Computed values

Cu$_3$RhAl$_4$ (Im$\bar{3}$m); HSE06; enthalpy of formation: -0.51 eV/atom
hcp ruthenium (P6$_3$/mmc), uniaxial [11$\bar{2}$0] strain of -3%; EAM (force field); E$_{strained}$ − E$_{unstrained}$: 16.98 meV atom⁻¹; uniaxial tensile stress (negative in compression): -12.34 GPa
SiP (P-3m1); rev-vdW-DF2; E − E(R$\bar{3}$m): 4.81 meV atom⁻¹
CdSiP2 (I-42d), +1% biaxial strain in the (100) plane; PBEsol; lowest zone-center optical phonon frequency (negative if imaginary): 65.01 1/cm; average high-frequency dielectric constant: 11.13; static refractive index n(0) averaged over directions: 3.337 [experimental value: unstrained CdSiP2 (I-42d): refractive index 3.16 (at 1067 nm, in the basal plane, quoted index for the OPO signal beam)]